DFT results

r²SCAN+rVV10 gives monoclinic BeBa2SiO2N2 (space group C2/m) a total magnetic moment per atom of 0.00 μB/atom.
LDA predicts that the (110) face of monoclinic NiCo2W2TaB3 (space group P21/c) (non-spin-polarized) has a WF of 4.83 eV.
r²SCAN+U gives Cu3GeNb3O11 (space group R-3c) a bulk modulus of 210 GPa.
In experiments on Ge (Fd-3m), the volume is 22.63 Å³/atom (298 K, diffraction). r2SCAN gives hexagonal-diamond Ge a V/N of 22.8 Å^3/atom.
r²SCAN+rVV10 gives α-Hg (space group R-3m) a total magnetic moment per atom of 0.00 μB/atom.
HSE06 gives half-Heusler NbIrGe (space group F-43m) a formation energy of -0.82 eV per atom.
r²SCAN+rVV10 predicts that V3Te4 (space group C2/m) has a formation energy of -0.60 eV per atom.
HSE06, on the structure from r²SCAN+rVV10, of the electrons alone, at long wavelengths gives rhombohedral BaSr4O5 (barium strontium oxide) (space group R-3m) a refractive index from the HSE06 hybrid functional of 1.875 and an optical birefringence from the HSE06 hybrid functional of 0.008.